Computed values

| crystal | symmetry | system | functional | remark | result | expt. |
|---|---|---|---|---|---|---|
| Nb6AlP | Pm-3 | - | GGA-PBE | doubtful: it includes the strain energy of another functional's geometry | E_f -0.32 eV/atom | - |
| TiO2 (titanium dioxide) | Fd-3m | -2.25% (110) biaxial strain | GFN1-xTB (tight binding) | - | V/N 20.8 Å³ per atom | unstrained TiO2 (P42/mnm): volume 10.38 Å³/atom (diffraction) |
| β-tin-type indium antimonide | I-4m2 | -0.8% (001) biaxial strain | GGA-PBEsol | - | electronic density of states near the Fermi level (within about 0.2 eV) 0.400 states/eV per atom; mean magnitude of the group velocity on the Fermi surface 12.01 10⁵ m/s; mean biaxial stress (tension positive) -1.155 GPa | - |
| ZnGeN2 (zinc germanium nitride) | R3m | - | r²SCAN | - | lowest zone-center optical phonon frequency (negative if imaginary) 125.3 cm^-1 | - |
| TaS2 | - | sheet, +0.75% biaxial strain in its plane | PBEsol+SOC | - | electronic density of states near the Fermi level (within about 0.2 eV) 0.516 states/eV per atom | - |
| MgCo2 | P63/mmc | no spin | rSCAN | - | electronic density of states near the Fermi level (within about 0.4 eV) 1.252 states/eV per atom | - |
| ZrS2 (zirconium disulfide) | - | freestanding sheet | WC | - | calculated band gap 0.83 eV | - |
| Au4InBi | R3 | uniaxial strain ε = -1.5% along [0001] | GGA-PBEsol | - | V/N 20.1 Å³ per atom | - |
| Pb2HfTiO6 | P4mm | at 10 gigapascals | GGA-PBE | - | unit-cell parameter a 3.980 Å; length of lattice vector c 8.102 Å; density 9.535 g/cm3; average nearest-neighbor distance ⟨dNN⟩ 2.073 Å | - |
| B20 manganese monosilicide | P2_13 | -1.5% (001) biaxial strain | GGA-PBEsol | - | magnetization M 0.42 μB per atom | unstrained MnSi (cubic B20, P213): saturation moment per atom 0.2 μB (single crystal, SQUID magnetometry) |
| In4O4SeS | P-6m2 | +0.5% (0001) biaxial strain | r²SCAN | - | out-of-plane strain ε⊥ for the (0001) orientation -0.468 % | - |
| SrPbSnTiO6 | I-4 | - | r²SCAN | doubtful | electron band mass 0.73 m_e | - |